Task: estimate the r²SCAN result for NbRh (P2/m, monoclinic) (under 3 GPa pressure).
Answer: lattice constant a 4.845 Å, lattice constant b 2.827 Å, lattice constant c 6.991 Å, density 10.50 g/cm³, mean distance to the nearest neighbour 2.730 Å and shortest distance from Rh to its first shell of neighbours 2.722 Å

Task: estimate the GGA-PBEsol result for CuTlSSe (I212121).
Answer: shear modulus (Hill average) 20.69 GPa, Young's modulus (Hill average) 55.78 GPa, Poisson's ratio (Hill average) 0.348, longitudinal speed of sound in a polycrystal 3.629 km/s, transverse speed of sound in a polycrystal 1.754 km/s and elastic Debye temperature 205.2 K

Task: estimate the r2SCAN+rVV10 result for ZrRu3B (Pm-3m, cubic).
Answer: density of states within about 0.2 eV of the Fermi level 0.439 states/eV per atom

Task: estimate the GAM result for NiGaAs (P4/nmm).
Answer: density of states within about 0.2 eV of the Fermi level 0.411 states/eV per atom

Task: estimate the HSE result for Pt3Si (Pm-3m, cubic).
Answer: energy of formation -0.4 eV per atom
As measured, Pt3Si (phase not stated) has a formation enthalpy of -211 kJ/mol (298 K).

Q: What does r²SCAN give for ordered Ga0.5Al0.5P (C2/m, monoclinic) (under 1 GPa pressure)?
A: The lowest optical phonon at the zone centre (negative if imaginary) is 78.81 cm⁻¹.

Task: estimate the HSE result for In5GaP5Sb (Pmm2, orthorhombic) (remark: doubtful).
Answer: hole mass (harmonic mean over directions) 0.178 m_e

Q: What does PET-MAD-S 1.6+D3(BJ) (machine-learned potential) give for Cd3Zn3SeTe5 (P3m1, trigonal) (uniaxial [0001] strain of +1%) (remark: without LO-TO splitting)?
A: The top optical phonon is 219 cm⁻¹.

Task: estimate the r²SCAN result for TiAl3 (P63/mmc).
Answer: density of states within about 0.2 eV of the Fermi level 0.566 states/eV per atom, shear modulus (Hill average) 80.07 GPa, Young's modulus (Hill average) 194.6 GPa, energy relative to the I4/mmm structure 81.29 meV/atom, Poisson's ratio (Hill average) 0.215 and longitudinal speed of sound in a polycrystal 8.015 km/s
In the lab, TiAl3 (D0_22, I4/mmm) shows a Young's modulus of 215.7 GPa. In the lab, TiAl3 (tI8, I4/mmm) shows a shear modulus of 93 GPa (polycrystal, average of single-crystal constants). In the lab, TiAl3 (I4/mmm) shows a Poisson's ratio of 0.16 (single crystal).

Task: estimate the r2SCAN+D4 result for AuGaSe2O8 (C2/m).
Answer: energy of formation -0.8 eV per atom

Task: estimate the r2SCAN+SOC result for Ga3Bi3TeSe5 (Cm, monoclinic) (remark: doubtful: it includes the strain energy of another functional's geometry).
Answer: energy of formation -0.3 eV per atom

Task: estimate the HSE result for ordered PbHg0.5Zn0.5Te2 (Pmm2, orthorhombic).
Answer: volume 39 Å³ per atom